DFT results

1. tetragonal WPd4 (space group I4/m): DFT (LDA) (remark: doubtful: it includes the strain energy of another functional's geometry) enthalpy of formation -0.1 eV/atom
2. trigonal Ca2Ni3CuGe2 (space group P3m1): WC (remark: doubtful: it includes the strain energy of another functional's geometry) enthalpy of formation -0.4 eV/atom
3. tetragonal TaMoRh2 (space group P4/mmm), 1/1 superlattice: RPA@r²SCAN enthalpy of formation -0.3 eV/atom
4. PtInSi (space group P4/nmm): r²SCAN-L (remark: doubtful: it includes the strain energy of another functional's geometry) enthalpy of formation -0.4 eV/atom
5. Ti2TaNb (space group Pmm2), 1 + 1 superlattice: MACE-MPA-0 (machine-learned potential) enthalpy of formation 0.1 eV/atom
6. monoclinic Sn2Cd2SeSTe2 (space group Pm): DFT-HSE06 (remark: doubtful: it includes the strain energy of another functional's geometry) enthalpy of formation -0.4 eV/atom
7. orthorhombic In2S (space group Cmcm): DFT-HSE06 (remark: doubtful: it includes the strain energy of another functional's geometry) enthalpy of formation -0.3 eV/atom
8. tetragonal OsCoSn4 (space group I422): SevenNet-0 (machine-learned potential) enthalpy of formation 0.0 eV/atom
9. monoclinic ordered Hf0.5Ti0.5V3 (space group P21/m), 2/2 superlattice: DFT-HSE06 enthalpy of formation 0.1 eV/atom
10. cubic Rb2InCuCl6 (space group Fm-3m): MACE-MPA-0 (machine-learned potential) enthalpy of formation -1.4 eV/atom
11. monoclinic SrO4 (space group P2/m): DFT-PBEsol (remark: doubtful: a reported test of magnetic order or of stability may not show what is said of it) enthalpy of formation -1.1 eV/atom
12. A15 Mo3Si (space group Pm-3n): PET-MAD-S 1.6 (machine-learned potential) enthalpy of formation -0.3 eV/atom; vs experiment: formation enthalpy = -118.4 kJ/mol (298 K, thermochemical tables)
13. tetragonal LaCoGe2Si (space group I4mm): DFT-r2SCAN enthalpy of formation -0.6 eV/atom
14. BaRh3Pb2 (space group P6/mmm): PET-OMat-S (machine-learned potential) enthalpy of formation -0.2 eV/atom
15. orthorhombic PdSi: DFT-PBEsol enthalpy of formation -0.6 eV/atom; vs experiment: formation enthalpy = -57.7 kJ/mol (298 K)
16. tetragonal LaCuAuGaGe (space group P-4m2), 2/2 superlattice: DFT-r2SCAN enthalpy of formation -0.6 eV/atom